DFT results

- tetragonal Cd2ZnS2Te in I-4m2: r2SCAN meta-GGA calculated energy band gap 1.0 eV
- Zr2S in P63/mmc, +1.5% uniaxial strain along [0001], other dimensions held: HSEsol calculated energy band gap 0.0 eV
- tetragonal SiS2 in I-42d, uniaxial strain ε = -3% along [001]: r2SCAN meta-GGA calculated energy band gap 3.6 eV
- orthorhombic FePd2Pt in Fmmm: r2SCAN meta-GGA calculated energy band gap 0.0 eV
- tetragonal Ca4O3S in I-42m, 12 GPa: HISS calculated energy band gap 5.8 eV
- orthorhombic Sc3Hf2AlRh6 in Immm, (010)-plane biaxial strain: -2.4%: r2SCAN+SOC calculated energy band gap 0.0 eV
- orthorhombic Sr2Bi2Se7 in Imma: HISS calculated energy band gap 0.0 eV
- tetragonal Ba3PtO4 in I4/mmm: HSE06 hybrid DFT calculated energy band gap 3.0 eV
- open-framework Si (Si24), +1.12% shear, axes [010] and [001]: RS-DDH calculated energy band gap 0.9 eV [measured: unstrained Si (Si24, orthorhombic, Cmcm): band gap = 1.3 eV (direct, approximate value)]
- cubic Mn3CdN in Pm-3m, at the lattice parameters of Mn3ZnN: HSE06 hybrid DFT calculated energy band gap 0.0 eV
- RhNiCu2 in Fm-3m, on the lattice of RhNiZn2: HSE06 hybrid DFT calculated energy band gap 0.0 eV
- tetragonal InAlSb2 in P-4m2: LDA (VWN) calculated energy band gap 0.3 eV
- hexagonal LuInS2 in P63/mmc: mBJ calculated energy band gap 1.3 eV
- 1T-PtS2 in P-3m1, at 6 GPa: HSE06+D3(BJ) calculated energy band gap 0.0 eV [measured: PtS2 (P-3m1) at ambient pressure: band gap = 0.95 eV]
- triclinic AlIn3P2AsSb in P1, uniaxial strain ε = +2% along [010]: HSE06 hybrid DFT calculated energy band gap 1.1 eV
- cubic CaGa2O4 in Fd-3m: HSE06 hybrid DFT calculated energy band gap 4.5 eV
- rhombohedral GaInS2 in R3m, at the lattice parameters of ScInS2: HSE06 hybrid DFT (remark: doubtful: a control may not isolate what it is meant to, or may not be quite as described) calculated energy band gap 0.6 eV
- tetragonal HgZnSn2Sb4 in I-4, 4.5 GPa: GAM calculated energy band gap 0.0 eV
- monoclinic Pb2ZnO2Br2 in C2/m: DD-r2SCANH calculated energy band gap 3.8 eV
- ScV3B8 in P6/mmm: DFT (PBEsol) calculated energy band gap 0.0 eV
- Ti8NbVCo2 in I4/mmm, +1% biaxial strain in the (001) plane: HSEsol+SOC calculated energy band gap 0.0 eV
- rhombohedral LaYO3 in R-3: B3PW91 calculated energy band gap 5.8 eV
- chalcopyrite CdSiAs2, (100)-plane biaxial strain: -1%: HISS calculated energy band gap 1.9 eV [measured: unstrained CdSiAs2 (chalcopyrite, I-42d): band gap = 1.55 eV (298 K, direct)]
- TiGeSi in C2/m: OFR2 calculated energy band gap 0.0 eV
- PbMgO2 in Pnma, at 8 GPa: DD-r2SCANH calculated energy band gap 3.0 eV
- rhombohedral In5Ga2P5As2 in R3m, 3 GPa: DD-RSH-CAM calculated energy band gap 1.1 eV
- trigonal Ga2PAs in P3m1: HISS calculated energy band gap 2.0 eV [measured: Ga2PAs (alloy, F-43m): band gap = 2.0 eV (300 K)]
- tetragonal Mg4CdS5 in I-4m2: HSE06 hybrid DFT calculated energy band gap 3.8 eV
- perovskite KZnF3, (001)-plane biaxial strain: +3%, cell clamped out of plane: HSE06 hybrid DFT calculated energy band gap 6.0 eV
- orthorhombic ZnAs, 8 GPa: BLYP+D3 calculated energy band gap 0.7 eV [measured: ZnAs (Pbca) at ambient pressure: band gap = 0.9 eV (diffuse reflectance)]
- monoclinic SrMoF6 in C2/m: DFT-LDA calculated energy band gap 0.0 eV
- rhombohedral AlB4P3As2 in R3m, 3 GPa: revPBE0 calculated energy band gap 1.5 eV